Computed values

CsI3 (Pnma), (0 0 1)-oriented surface, 5.2 Å slab; hybrid DFT (HSE06); theoretical min. direct gap 3.053 eV; vs observed: bulk CsI3 (Pnma): band gap = 1.79 eV (single crystal)
InO7ScSi2 (C2), In(i)× center, 33-atom supercell, referenced to the pure elements; DFT (PBEsol); energy of formation 4.31 eV
O4VY (I4_1/amd), (1 1 0)-oriented surface, 5.0 Å slab; DFT (PBEsol); valence band maximum below the vacuum level 7.57 eV
Hf2SSe3 (C2/m), sheet, 3 layers; PET-OMat-S+D3(BJ) (machine-learned potential); cleaving energy 0.43 J m⁻²
Al3Ga3PN5 (P1); DFT (PBEsol); average volume per atom 12.2 Å^3/atom
O4SiTi (I4_1md); MACE-MPA-0 (machine-learned potential); Hill-averaged shear modulus GH 140.8 GPa; Young's modulus E in the Hill approximation 354.3 GPa; elastic stiffness coefficient c11 465.9 GPa; elastic stiffness coefficient c12 33.45 GPa; elastic stiffness coefficient c13 173.9 GPa; elastic stiffness coefficient c33 565.4 GPa
AuCu3-type LaPb3; DFT (PBEsol) (remark: doubtful: the average over energy may be far from the value at the Fermi level itself, and can even change the other way); DOS within ~0.4 eV of EF 0.642 states/eV per atom
Al6CoIr5 (Cmmm), V(Al)× center (next to 6 Al, 1 Co and 7 Ir), 36-atom supercell, referenced to the pure elements; PET-OMat-S (machine-learned potential); energy of formation 2.21 eV
InIrLi2 (F-43m), V(Ir)× center, 32-atom simulation cell; PW91; DOS within ~0.4 eV of EF 0.345 states/eV per atom
Pb5SeTe4 (I4/mmm), (110) surface, 12.8 Å film; DFT (PBEsol); valence band maximum below the vacuum level 4.59 eV
SiTa2 (I4/mcm), N(i)× center, 24-atom simulation cell; DFT (PBE); DOS within ~0.4 eV of EF 0.557 states/eV per atom
WMoCuAl5 (Cmmm), neutral N interstitial, under +1.5% of biaxial strain in the (110) plane (on the ordered crystal's own axes), 32-atom cell, from the pure elements; rev-vdW-DF2 (remark: doubtful: it includes the strain energy of another functional's geometry); energy of formation 0.22 eV
wurtzite MgTe (P6_3mc); HSE06@PBE; theoretical min. direct gap 3.280 eV; vs observed: band gap = 3.49 eV (β, wurtzite, direct)
AlO4V (I-4m2), (1 0 0)-oriented surface, 7.4 Å slab; DFT (PBE); valence band maximum below the vacuum level 7.97 eV
AlO4Ta (C2/c), (0 1 0)-oriented surface, 10.0 Å slab; DFT (PBEsol); theoretical E_gap 3.15 eV
Sc4InN5 (I4/m), (100) surface, 14.4 Å film; DFT (PBE); valence band maximum below the vacuum level 3.88 eV